DFT results

DFT (PBEsol) gives In3Cu5 in P-6m2, no. 187 a density of states N(E) averaged over approximately EF ± 0.2 eV of 0.229 states/eV per atom.
vdW-DF-cx gives Sn8PdNi in C222, no. 21 a volume per atom of 24 Å³ per atom.
SevenNet-0+D3(BJ) (machine-learned potential) predicts that Hf2ScKO6 in Amm2, no. 38 (remark: without LO-TO splitting) has a highest Γ-point phonon frequency of 802 cm⁻¹.
WC predicts that PdCeAs in P6_3/mmc, no. 194 has a density of states N(E) averaged over approximately EF ± 0.2 eV of 2.130 states/eV per atom, a spin polarization ratio near the Fermi energy of 89.90 % and a largest single-site spin moment (m_max) of 0.796 μ_B.
DFT (PBE) predicts that elpasolite InKCs2F6 has a lattice constant a of 9.441 Å, a density of 4.213 g/cm3, an average nearest-neighbor distance of 2.411 Å, a shortest Cs–neighbor distance in the first coordination shell of 3.347 Å and a maximum distance from Cs to its first-shell neighbors of 3.347 Å.
DFT (PBEsol) predicts that MoN in P63/mmc has a Fermi-level density of states of 0.364 states/eV per atom.
DFT (r2SCAN) predicts that sulvanite-type copper tantalum sulfide has an E_form of -0.7 eV/atom.
DFT (r2SCAN) gives NaBiTe2 in I41/amd a computed smallest direct gap of 0.628 eV.
DFT (PBEsol) predicts that CuAu-type NiPt has a density of states N(E) averaged over approximately EF ± 0.4 eV of 1.722 states/eV per atom.
DFT (PBEsol) predicts that VTi2TaSi4 in Pmm2, no. 25 has a volume per atom of 14 Å³ per atom.
DFT (PBEsol) predicts that lead zirconate in Amm2, no. 38 ((100)-plane biaxial strain: +3%) has a maximum distance from Pb to its first-shell neighbors of 2.623 Å and a lattice strain Δd/d0 of the (100) planes of -2.126 %.
DFT (PBEsol) gives TiGe in F-43m (on the lattice of SnGe) (remark: without LO-TO splitting) a highest Γ-point phonon frequency of 192 cm⁻¹.
PET-OMAD-S+D3(BJ) (machine-learned potential) gives Nb2LiNaO6 in R3, no. 146 (uniaxial [0001] strain of +2%) a volume per atom of 11 Å³ per atom.
DFT (PBE) gives LaCo2B2 in I4/mmm (remark: doubtful: it includes the strain energy of another functional's geometry) an E_form of -0.5 eV/atom.
DFT (r2SCAN) gives Ni2Co in Fm-3m, no. 225 a density of states N(E) averaged over approximately EF ± 0.2 eV of 1.576 states/eV per atom, a mean Fermi speed of 1.623 10⁵ m/s, a spin polarization ratio near the Fermi energy of -85.21 % and a largest single-site spin moment (m_max) of 2.065 μ_B.
DFT (PBE) gives ordered MnS0.5Te0.5 in Cm, no. 8 a volume per atom of 27 Å³ per atom.
DFT (PBE) gives NbTaLi2O6 in C2, no. 5 (uniaxial [010] strain of -1%) a conduction-band effective mass of 1.60 mₑ.
DFT (r2SCAN) gives Si7Ge3Sn4 in Imm2, no. 44 (uniaxial [010] strain of +0.5%) a density of states N(E) averaged over approximately EF ± 0.4 eV of 0.062 states/eV per atom, a strain energy of 0.213 meV/atom and a uniaxial normal stress (compression negative) of 0.608 GPa.
DFT (PBEsol) predicts that sodium hexachlorostannate in Fm-3m, no. 225 has a computed smallest direct gap of 2.224 eV.
DFT (PBE) predicts that Ga2Zn3O6 in R3m, no. 160 (+3% shear deformation between [11-20] and [1-100]) has a conduction-band effective mass of 0.17 mₑ.
PET-MAD-S 1.6 (machine-learned potential) gives CuAl in R-3m, no. 166 a volume per atom of 13 Å³ per atom. As measured, CuAl (C2/m) has a volume of 14.03 Å³/atom (diffraction).
DFT (PBEsol) gives RbAgI2 in P-3m1 a computed smallest direct gap of 2.201 eV.
DFT (PBEsol) gives SrCaSi in Pnma (+1% biaxial strain in the (001) plane) a computed smallest direct gap of 0.413 eV.
PET-OMat-S (machine-learned potential) predicts that Nb2WHfSi4 in Pm, no. 6 has a Hill-averaged shear modulus GH of 90.92 GPa, a Hill-averaged Young's modulus of 234.0 GPa, a Poisson's ratio (Voigt–Reuss–Hill average) of 0.287, a longitudinal sound velocity vl (polycrystalline) of 5.890 km/s, a transverse sound velocity vt of the polycrystalline aggregate of 3.219 km/s and a Debye temperature from elastic constants of 427.5 K.